First-principles data

Within HSEsol, Sr4V2O4(Se2O5)(SeO3)4 in Fdd2 is found to have a calculated smallest direct band-gap energy E_g,dir of 4.23 eV. Experiment gives it a band gap of 2.66 eV (powder, UV-vis diffuse reflectance).

alpha-MnAs was studied in r2SCAN0, where its atomic volume equals 18.8 Å³/atom. Experiment gives MnAs (Pnma) a volume of 16.73 Å³/atom (diffraction).